Ca6MgTl (R-3m) was studied in SevenNet-l3i5 (machine-learned potential) (remark: without LO-TO splitting), where its highest Γ-point phonon frequency equals 160 cm⁻¹.
zinc-blende ZnSe (F-43m) (+2% uniaxial strain along [111]) was studied in PBEsol (remark: without LO-TO splitting), where its highest Γ-point phonon frequency equals 208 cm⁻¹. When unstrained ZnSe (zinc blende, F-43m) is measured, the highest zone-centre phonon is 205 cm⁻¹ (powder, 300 K, Raman scattering).